Simulation summary

optB88-vdW run on Zr-In compound Zr2In in C2/m, #12 (remark: doubtful: it includes the strain energy of another functional's geometry) finished: heat of formation = -0.22 eV atom⁻¹
SevenNet-0 (machine-learned potential) run on La-Au-Ag compound LaAu2Ag2 in I4/mmm, #139 finished: heat of formation = -0.46 eV atom⁻¹
HSE06 hybrid DFT run on Sc-Cu-Au-Ag compound Sc4CuAuAg6 in I4mm, #107 (remark: doubtful: it includes the strain energy of another functional's geometry) finished: heat of formation = -0.38 eV atom⁻¹
DFT-LDA run on Ta4Ni3PtSi4 (tantalum nickel platinum silicide) in P-43m, #215 (remark: doubtful: it includes the strain energy of another functional's geometry) finished: heat of formation = -0.37 eV atom⁻¹
DFT (PBEsol) run on Y-Pd-Cu compound Y3PdCu2 in P4/mmm, #123 finished: heat of formation = -0.43 eV atom⁻¹
DFT-LDA run on Ta-Pd compound TaPd3 in P21/m, #11 (remark: doubtful: it includes the strain energy of another functional's geometry) finished: heat of formation = -0.51 eV atom⁻¹ [expt.: TaPd3 (I4/mmm): formation enthalpy -144.4 kJ/mol, or -0.3742 eV/atom (direct synthesis calorimetry at 1473 K)]
r2SCAN meta-GGA run on Ca4MgNbO6 (calcium magnesium niobium oxide) in C2/m, #12 finished: heat of formation = -2.79 eV atom⁻¹
r2SCAN meta-GGA run on Co-Pt compound CoPt2 in I4/mmm, #139 finished: heat of formation = -0.17 eV atom⁻¹
MS2 run on Hf6Ta2Si2GeC in C2 (remark: doubtful: it includes the strain energy of another functional's geometry) finished: heat of formation = -0.46 eV atom⁻¹
r2SCAN meta-GGA run on SrMg5Sn2O (strontium magnesium tin oxide) in Cm, #8 finished: heat of formation = -0.69 eV atom⁻¹
rev-vdW-DF2 run on LuCuAs2 (lutetium copper arsenide) in P4/nmm, #129 (remark: doubtful: it includes the strain energy of another functional's geometry) finished: heat of formation = -0.75 eV atom⁻¹
DFT (PBEsol) run on Ga2Al3As5 (gallium aluminum arsenide) in Cm, #8 finished: heat of formation = -0.39 eV atom⁻¹
DFT-LDA run on HfTiMo2N4 (hafnium titanium molybdenum nitride) in C2/m, #12 (remark: doubtful: it includes the strain energy of another functional's geometry) finished: heat of formation = -1.53 eV atom⁻¹
DFT-LDA run on Al3NiPdPtZr3 in P-6, #174 (remark: doubtful: it includes the strain energy of another functional's geometry) finished: heat of formation = -0.84 eV atom⁻¹
r²SCAN+D3(BJ) run on TaNb4Ge3 in I4/mcm finished: heat of formation = -0.55 eV atom⁻¹
DFT (PBEsol) run on Ba-Pd-Sn compound BaPdSn3 in I4mm, #107 finished: heat of formation = -0.71 eV atom⁻¹